Benchmark for LiBaZr2F11 (I4/m)

Volume
- calculated, r²SCAN: 12.56 Å³/atom
- lab: 12.59 Å³/atom (293 K, diffraction)